PET-OMat-S (machine-learned potential) predicts that Cd3Hg3Zn2Se8 in Cmm2 has a shear modulus (Hill average) of 17.23 GPa, a Young's modulus (Hill average) of 45.88 GPa, a Poisson's ratio (Hill average) of 0.332, a longitudinal speed of sound in a polycrystal of 3.325 km/s, a transverse speed of sound in a polycrystal of 1.669 km/s and an elastic Debye temperature of 182.3 K.

PBE predicts that MoFe2B4 in Immm has a magnetic moment of 0.20 μB per atom.

PET-OMat-S+D3(BJ) (machine-learned potential) predicts that Sb2STe2 in R3m (at 6 GPa) has a volume of 25.8 Å³ per atom.

LDA gives Ag2Cu2PF in P4mm (at 5 GPa) a density of states within about 0.2 eV of the Fermi level of 0.221 states/eV per atom.

PBE gives Si5GeSb8 in Pm a mean distance from the Sb site to its 3 nearest neighbours of 2.682 Å.

CHGNet 0.3.0 (machine-learned potential) gives MnP-type iron arsenide in Pnma (at 20 GPa) (remark: doubtful: it relaxed to a cell whose proportions differ from the given one's by over 8%) a volume of 11.8 Å³ per atom. In experiments on FeAs (Pnma) at ambient pressure, the volume is 13.82 Å³/atom (diffraction).

PBEsol predicts that Ca2SiO4 in P21/c (-4.5% uniaxial strain along [100], other dimensions held) has an electron effective mass of 0.48 electron masses.

SevenNet-0+D3(BJ) (machine-learned potential) predicts that Pb2BiNbO6 in Amm2 has a lowest optical phonon at the zone centre (negative if imaginary) of 44.86 cm⁻¹.